DFT results

PET-MAD-S 1.6 (machine-learned potential) run on α-quartz SiO2 [P3_121], +2.4% uniaxial strain along [0001] finished: average lattice thermal conductivity at 300 K = 5.908 W m-1 K-1, lattice thermal conductivity perpendicular to the c axis at 300 K = 4.547 W m-1 K-1, phonon thermal conductivity along the c-axis at 300 K = 8.631 W m-1 K-1, average lattice thermal conductivity of the isotopically pure crystal at 300 K = 5.922 W m-1 K-1; vs measured: unstrained SiO2 (low quartz, P3121): thermal conductivity = 10 W/(m K) (single crystal, along c, 298 K); unstrained SiO2 (quartz, P3121): thermal conductivity = 7.6 W/(m K) (293 K); unstrained SiO2 (α-quartz, P3121): thermal conductivity = 6.23 W/(m K) (single crystal, in the basal plane, 323 K)
PBEsol run on rock-salt LiF, at 6 GPa finished: average lattice thermal conductivity at 300 K = 24.37 W m-1 K-1, average lattice thermal conductivity of the isotopically pure crystal at 300 K = 24.64 W m-1 K-1; vs measured: LiF (Fm-3m): thermal conductivity = 10.4 W/(m K) (single crystal, 309 K, air grown)
PBEsol run on Li2CN2 [I4/mmm], +3.6% shear strain between [100] and [001] (remark: doubtful) finished: average lattice thermal conductivity at 300 K = 15.61 W m-1 K-1, phonon thermal conductivity along the c-axis at 300 K = 13.31 W m-1 K-1, average lattice thermal conductivity of the isotopically pure crystal at 300 K = 15.89 W m-1 K-1
PET-OMAD-S+D3(BJ) (machine-learned potential) run on ScAlN2 [R-3m], +1.6% biaxial strain in the (0001) plane finished: average lattice thermal conductivity at 300 K = 23.25 W m-1 K-1, lattice thermal conductivity perpendicular to the c axis at 300 K = 23.17 W m-1 K-1, phonon thermal conductivity along the c-axis at 300 K = 23.43 W m-1 K-1, average lattice thermal conductivity of the isotopically pure crystal at 300 K = 23.26 W m-1 K-1
PET-OMat-S (machine-learned potential) run on CaF2 [Fm-3m], -1% biaxial strain in the (001) plane finished: average lattice thermal conductivity at 300 K = 7.930 W m-1 K-1, lattice thermal conductivity perpendicular to the c axis at 300 K = 7.677 W m-1 K-1, phonon thermal conductivity along the c-axis at 300 K = 8.437 W m-1 K-1, average lattice thermal conductivity of the isotopically pure crystal at 300 K = 7.963 W m-1 K-1; vs measured: unstrained CaF2 (Fm-3m): thermal conductivity = 10 W/(m K) (295 K), thermal conductivity = 9.5 W/(m K) (298 K); unstrained CaF2 (fluorite, Fm-3m): thermal conductivity = 10 W/(m K) (273 K)
PET-OMat-S (machine-learned potential) run on delafossite ScCuO2 [R-3m] finished: average lattice thermal conductivity at 300 K = 22.59 W m-1 K-1, lattice thermal conductivity perpendicular to the c axis at 300 K = 16.44 W m-1 K-1, phonon thermal conductivity along the c-axis at 300 K = 34.89 W m-1 K-1, average lattice thermal conductivity of the isotopically pure crystal at 300 K = 23.23 W m-1 K-1
PET-OMat-S (machine-learned potential) run on alpha-LiMgN [F-43m] finished: average lattice thermal conductivity at 300 K = 19.80 W m-1 K-1, average lattice thermal conductivity of the isotopically pure crystal at 300 K = 20.59 W m-1 K-1
PET-OMAD-S (machine-learned potential) run on zinc-blende GaN finished: average lattice thermal conductivity at 300 K = 184.4 W m-1 K-1, average lattice thermal conductivity of the isotopically pure crystal at 300 K = 241.2 W m-1 K-1; vs measured: GaN (P63mc): thermal conductivity = 2.2 W/(cm K) (n-type)
PET-OMat-S (machine-learned potential) run on B6P [R-3m], -1.2% biaxial strain in the (0001) plane finished: average lattice thermal conductivity at 300 K = 199.4 W m-1 K-1, lattice thermal conductivity perpendicular to the c axis at 300 K = 209.8 W m-1 K-1, phonon thermal conductivity along the c-axis at 300 K = 178.5 W m-1 K-1, average lattice thermal conductivity of the isotopically pure crystal at 300 K = 227.6 W m-1 K-1; vs measured: unstrained B6P (boron carbide type, R-3m): thermal conductivity = 38 W/(m K) (polycrystal, 300 K)
PET-OMAD-S+D3(BJ) (machine-learned potential) run on MgAl2O4 spinel finished: average lattice thermal conductivity at 300 K = 34.10 W m-1 K-1, average lattice thermal conductivity of the isotopically pure crystal at 300 K = 34.56 W m-1 K-1; vs measured: thermal conductivity = 0.15 W/(cm K), or 15 W/(m K) (spinel, single crystal, 298 K)
PET-OMat-S+D3(BJ) (machine-learned potential) run on half-Heusler ScNiSb, -2.4% uniaxial strain along [001] finished: average lattice thermal conductivity at 300 K = 15.86 W m-1 K-1, lattice thermal conductivity perpendicular to the c axis at 300 K = 15.41 W m-1 K-1, phonon thermal conductivity along the c-axis at 300 K = 16.74 W m-1 K-1, average lattice thermal conductivity of the isotopically pure crystal at 300 K = 16.41 W m-1 K-1; vs measured: unstrained ScNiSb (F-43m): thermal conductivity = 8.1 W/(m K) (295 K, measured total)
PET-MAD-S 1.6 (machine-learned potential) run on magnesite (MgCO3) [R-3c] finished: average lattice thermal conductivity at 300 K = 16.27 W m-1 K-1, lattice thermal conductivity perpendicular to the c axis at 300 K = 16.11 W m-1 K-1, phonon thermal conductivity along the c-axis at 300 K = 16.61 W m-1 K-1, average lattice thermal conductivity of the isotopically pure crystal at 300 K = 16.68 W m-1 K-1; vs measured: thermal conductivity = 5.83 W/(m K) (magnesite)
PET-OMat-S (machine-learned potential) run on rorisite (CaFCl), +1.5% biaxial strain in the (001) plane finished: average lattice thermal conductivity at 300 K = 2.033 W m-1 K-1, lattice thermal conductivity perpendicular to the c axis at 300 K = 2.401 W m-1 K-1, phonon thermal conductivity along the c-axis at 300 K = 1.296 W m-1 K-1, average lattice thermal conductivity of the isotopically pure crystal at 300 K = 2.043 W m-1 K-1
PBEsol run on B3 BeSe finished: average lattice thermal conductivity at 300 K = 110.7 W m-1 K-1, average lattice thermal conductivity of the isotopically pure crystal at 300 K = 271.9 W m-1 K-1
PET-OMAD-S (machine-learned potential) run on CaCd2As2 [P-3m1] finished: average lattice thermal conductivity at 300 K = 2.297 W m-1 K-1, lattice thermal conductivity perpendicular to the c axis at 300 K = 2.443 W m-1 K-1, phonon thermal conductivity along the c-axis at 300 K = 2.005 W m-1 K-1, average lattice thermal conductivity of the isotopically pure crystal at 300 K = 2.309 W m-1 K-1
PBEsol run on NaCl-type BaSe finished: average lattice thermal conductivity at 300 K = 8.212 W m-1 K-1, average lattice thermal conductivity of the isotopically pure crystal at 300 K = 8.432 W m-1 K-1
PET-MAD-S 1.6+D3(BJ) (machine-learned potential) run on zinc-blende AlAs [F-43m] finished: average lattice thermal conductivity at 300 K = 90.76 W m-1 K-1, average lattice thermal conductivity of the isotopically pure crystal at 300 K = 90.76 W m-1 K-1; vs measured: thermal conductivity = 84 W/(m K) (bulk, approximate value)
PET-OMat-S (machine-learned potential) run on γ-Mg2SiO4 finished: average lattice thermal conductivity at 300 K = 26.94 W m-1 K-1, average lattice thermal conductivity of the isotopically pure crystal at 300 K = 27.70 W m-1 K-1; vs measured: Mg2SiO4 (forsterite, Pnma): thermal conductivity = 0.034 W/(cm K) (ceramic)
PET-MAD-S 1.6 (machine-learned potential) run on In2AlN3 [I-4m2] finished: average lattice thermal conductivity at 300 K = 76.65 W m-1 K-1, lattice thermal conductivity perpendicular to the c axis at 300 K = 88.07 W m-1 K-1, average lattice thermal conductivity of the isotopically pure crystal at 300 K = 77.31 W m-1 K-1
PBEsol run on BN [F-43m] finished: average lattice thermal conductivity at 300 K = 885.6 W m-1 K-1, average lattice thermal conductivity of the isotopically pure crystal at 300 K = 1882 W m-1 K-1; vs measured: thermal conductivity = 6 W/(cm K) (cubic, 300 K)
PET-OMat-S (machine-learned potential) run on half-Heusler ZrCoSb [F-43m] finished: average lattice thermal conductivity at 300 K = 20.82 W m-1 K-1, average lattice thermal conductivity of the isotopically pure crystal at 300 K = 22.02 W m-1 K-1; vs measured: thermal conductivity = 15.13 W/(m K) (polycrystal, 300 K, less the electrons' part, laser flash)
PET-OMat-S+D3(BJ) (machine-learned potential) run on AlBP2 [P-4m2] finished: average lattice thermal conductivity at 300 K = 99.34 W m-1 K-1, lattice thermal conductivity perpendicular to the c axis at 300 K = 104.9 W m-1 K-1, phonon thermal conductivity along the c-axis at 300 K = 88.20 W m-1 K-1, average lattice thermal conductivity of the isotopically pure crystal at 300 K = 100.8 W m-1 K-1
PET-OMat-S (machine-learned potential) run on double perovskite Ba2MgWO6 [Fm-3m], at 2.5 GPa finished: average lattice thermal conductivity at 300 K = 7.327 W m-1 K-1, average lattice thermal conductivity of the isotopically pure crystal at 300 K = 7.399 W m-1 K-1
PET-OMat-S (machine-learned potential) run on zinc-blende ZnS [F-43m], -3% biaxial strain in the (001) plane finished: average lattice thermal conductivity at 300 K = 38.33 W m-1 K-1, lattice thermal conductivity perpendicular to the c axis at 300 K = 36.72 W m-1 K-1, phonon thermal conductivity along the c-axis at 300 K = 41.55 W m-1 K-1, average lattice thermal conductivity of the isotopically pure crystal at 300 K = 44.17 W m-1 K-1; vs measured: unstrained ZnS (F-43m): thermal conductivity = 27 W/(m K) (m-ZnS grade); unstrained ZnS (cubic, F-43m): thermal conductivity = 0.27 W/(cm K) (300 K)